## hexagonal PdCo (P$\bar{6}$m2), -0.75% uniaxial deformation along [0001]
PBE results
magnetic moment: 1.14 Bohr magnetons per atom
experiment: unstrained PdCo (Fm-3m): saturation moment per atom 1.16 μB (extrapolated to 0 K and infinite field, magnetic induction)

## BaFCl (P4/nmm), +1.5% biaxial strain in the (001) plane
HSE06@PBE results
calculated E$_{gap}$: 6.89 eV

## orthorhombic SnGe$_2$C$_3$ (Imm2)
PBEsol results
calculated E$_{gap}$: 1.27 eV

## orthorhombic Al$_2$YScO$_6$ (Imm2)
r²SCAN results
mass density: 4.806 g/cc
mean NN distance: 1.934 angstrom
lattice parameter a: 5.175 angstrom
length of lattice vector b: 7.383 angstrom
lattice parameter c: 5.133 angstrom
mean Sc-site bond distance (CN = 12): 2.606 angstrom

## monoclinic NiCo$_3$Si$_4$ (P2$_1$), biaxial ε$_∥$ = +3%, (100) plane
GFN1-xTB (tight binding) results
mean atomic volume: 12.4 Å^3/atom

## triclinic V$_3$Fe$_2$Ca$_5$O$_{14}$ (P1)
r²SCAN results
largest local magnetic moment (spin contribution): 3.710 μ_B

## tetragonal SnCuO$_2$ (P4/nmm)
LDA results
density of electronic states g(E) within roughly 0.2 eV on either side of the Fermi level: 0.386 states/eV per atom

## rhombohedral HgSr$_2$B$_2$O$_6$ (R$\bar{3}$m)
MACE-MPA-0 (machine-learned potential) results
G$_{Hill}$: 20.50 GPa
Young's modulus (Voigt–Reuss–Hill average): 57.14 GPa
C11: 168.3 GPa
C12: 85.48 GPa
C13: 50.76 GPa
C33: 119.0 GPa

## trigonal MgGe$_2$SnO$_5$ (P3m1)
r2SCAN+rVV10 results
remark: doubtful
lattice parameter c: 15.29 angstrom

## PtCrO2 (R-3m)
PBE results
remark: not the ground state
magnetic moment: 0.74 Bohr magnetons per atom

## Ti3V2C2N3 (R3m)
PW91 results
calculated E$_{gap}$: 0.00 eV

## hexagonal TaWS$_2$Se$_2$ (P$\bar{6}$m2)
PBE+D3(BJ) results
mean atomic volume: 19.3 Å^3/atom

## VCoSi (F-43m), +3% biaxial strain in the (001) plane
PBEsol results
frequency of the lowest Γ-point optical mode (negative values denote imaginary frequencies): 272.4 cm⁻¹

## tetragonal AlSn$_2$ (I4/mmm), -3% uniaxial deformation along [110]
PBE results
mean atomic volume: 24.5 Å^3/atom

## orthorhombic Al$_2$KRbCl$_8$ (Cmmm)
HSE06+D3(BJ) results
calculated lowest direct bandgap: 5.098 eV

## trigonal GaScN$_2$ (P3m1)
PBE results
hole eff. mass (directional harmonic avg.): 2.549 m_e

## tetragonal NiCoB$_2$ (P4/mmm)
PBE results
magnetic moment: 0.18 Bohr magnetons per atom

## LaFeSb3 (Pbcm)
PBE results
enthalpy of formation: -0.52 eV/atom

## AlCl2 (Pnna, #52)
PET-OMat-S (machine-learned potential) results
remark: without LO-TO splitting
highest phonon wavenumber at q = 0 (without LO–TO splitting): 499 cm⁻¹

## tetragonal CdP$_2$ (cadmium diphosphide) (P4$_3$2$_1$2), lattice parameters set to ZnP$_2$ values
PBEsol results
mean NN distance: 2.195 angstrom
mean Cd-site bond distance (CN = 4): 2.421 angstrom

## SrPbSc4O8 (Amm2)
HSE06 results
calculated E$_{gap}$: 3.79 eV

## cubic Ga$_4$PN$_3$ (P$\bar{4}$3m)
PBE results
mass density: 5.282 g/cc
mean NN distance: 2.057 angstrom
lattice parameter a: 4.801 angstrom
mean Ga-site bond distance (CN = 4): 2.083 angstrom

## monoclinic Ni$_3$IrSi$_4$ (Pm), biaxial ε$_∥$ = -0.75%, (010) plane
PBEsol results
mean atomic volume: 12.4 Å^3/atom

## TiSeTe, sheet, on the lattice of HfSeTe
PBE results
density of electronic states g(E) within roughly 0.2 eV on either side of the Fermi level: 0.254 states/eV per atom

## rock-salt HfC (Fm-3m)
PBE results
mean atomic volume: 12.6 Å^3/atom

## trigonal InCu$_2$GaO$_4$ (P$\bar{3}$m1)
PBE results
calculated lowest direct bandgap: 0.857 eV

## monoclinic Ni$_4$Zr$_4$GeSi$_3$ (Pm), lattice parameters set to Ti$_4$Ni$_4$GeSi$_3$ values
PBEsol results
mean NN distance: 2.373 angstrom
Zr-site bond distance averaged over the first neighbor shell: 2.756 angstrom

## orthorhombic HAlS$_2$ (Pnma)
PBEsol results
remark: doubtful
mass density: 2.379 g/cc
mean NN distance: 1.819 angstrom
lattice parameter a: 13.20 angstrom
length of lattice vector b: 3.439 angstrom
lattice parameter c: 5.664 angstrom
S-site bond distance averaged over the first neighbor shell: 1.789 angstrom

## orthorhombic NbTaAsP (Imm2), shear strain of +4.5% between the [001] and [010] directions
PET-OMat-S (machine-learned potential) results
strain energy per atom: 11.72 meV/atom
shearing stress (τ): 4.942 GPa

## BiP (F-43m)
MACE-MPA-0 (machine-learned potential) results
energy relative to the R3m phase: 200.3 meV/atom

## zincblende niobium mononitride
r²SCAN results
mean atomic volume: 13.4 Å^3/atom
experiment: NbN (Fm-3m): volume 10.47 Å³/atom (diffraction)

## rhombohedral gadolinium oxide fluoride
LDA results
largest local magnetic moment (spin contribution): 6.889 μ_B